{"formula": "Sc5GeS4", "sg": "I4/m", "case": "(001) surface, 10.4 Å film", "xc": "optB86b-vdW", "N(E) within ~0.2 eV of E_F [states/eV per atom]": 0.417}
{"formula": "CsK4CuBi2", "sg": "R-3m", "xc": "DFT-PBEsol", "E_form [eV per atom]": -0.30}
{"formula": "Ga2Ge3O15Sc4", "sg": "Cc", "xc": "MACE-MPA-0 (machine-learned potential)", "polycrystalline shear wave velocity [km/s]": 3.705, "θ_D from elastic constants [K]": 531.0}
{"formula": "La2AuZnSi2", "sg": "P-6m2", "case": "(11-20) surface, 6.4 Å film", "xc": "HSEsol", "calculated energy gap [eV]": 0.00}
{"formula": "LiO (lithium peroxide)", "sg": "Pnma", "case": "(001)-oriented surface, slab thickness = 9.2 Å", "xc": "r2SCAN+rVV10", "calculated lowest direct band-gap energy E_dir [eV]": 3.031, "lab value": "bulk LiO (P63/mmc): optical gap 3.0 eV (powder, 295 K, UV/Vis diffuse reflectance)"}
{"formula": "Fe2B2O5 (iron pyroborate)", "sg": "P-1", "case": "Fe_B× center (site 1 of 2), 36-atom cell, μ_i = μ_i(pure element)", "xc": "DFT-HSE06", "remark": "doubtful: it includes the strain energy of another functional's geometry", "E_form [eV]": 4.04}
{"formula": "(100)-oriented MgSnSr surface", "sg": "Pnma", "case": "slab thickness = 16.2 Å", "xc": "SCAN+rVV10", "remark": "doubtful: it includes the strain energy of another functional's geometry", "surface energy σ [J/m2]": 1.10}
{"formula": "AgAu2CuIn2", "sg": "P-4m2", "case": "H_i× center, calculated in a cell of 24 atoms", "xc": "BEEF-vdW", "N(E) within ~0.4 eV of E_F [states/eV per atom]": 0.356}